First-principles data

When RbAuI3 (C2/m) is calculated with HSE06, corrected for spin-orbit coupling, the computed smallest valence-to-conduction band separation at the same k-point is 1.57 eV.
We ran PBE0 on rock-salt zirconium carbide (Fm-3m) and found that its ΘD is 738 K. Experimentally, it has a Debye temperature of 649 K (calorimetric, per gram-atom basis, average or preferred value, low-temperature heat capacity).
We ran BLYP on B33 ZrPd and found that its cell length a is 3.488 Å, its b lattice parameter is 10.547 Å and its unit-cell parameter c is 4.378 Å.
We ran SCAN on CrCl2 (Pnnm) and found that its cell volume per atom is 23 Å3/atom. In the lab, it shows a volume of 23.00 Å³/atom (diffraction).
When γ-lithium aluminate is calculated with RPBE, the computed smallest valence-to-conduction band separation at the same k-point is 4.62 eV.
When GaMo4S8 (F-43m) is calculated with vdW-DF-cx, the cell length a is 9.696 Å. Experimentally, GaMo4S8 (F-43m) has a = 9.74 Å (diffraction).
When orthorhombic BaBr2 (Pnma) is calculated with PET-OMATPES (a learned potential that was trained on r²SCAN), at its own relaxed structure and not DFT's, the heat of formation is -2.6 eV/atom. When BaBr2 (Pnma) is measured, the formation enthalpy is -755 kJ/mol (298 K).
When titanium tetrachloride (P21/c) is calculated with r²SCANh, the heat of formation is -1.9 eV/atom.
When BiCdO2Cl (P21/m) is calculated with HSE, the heat of formation is -1.2 eV/atom.
When filled skutterudite LaRu4Sb12 is calculated with vdW-DF-cx, the G_iso is 52.4 GPa, the isotropic Young's modulus is 135 GPa, the polycrystalline Poisson's ratio ν is 0.286, the stiffness matrix element C11 is 208 GPa, the stiffness matrix element C12 is 53.2 GPa and the stiffness matrix element C13 is 53.2 GPa. As measured, it has a C11 of 167.6 GPa (single crystal, 77 K, ultrasound).
We ran revPBE on NaCl-type potassium bromide and found that its high-frequency dielectric constant is 2.36. When KBr (Fm-3m) is measured, the electronic permittivity is 2.432 (at 589 nm, at sodium D line, not extrapolated to infinite wavelength).
We ran vdW-DF2 on AlB2-type holmium diboride and found that its cell length a is 3.312 Å and its unit-cell parameter c is 3.917 Å. When it is measured, a = 3.281, c = 3.811 Å (hexagonal).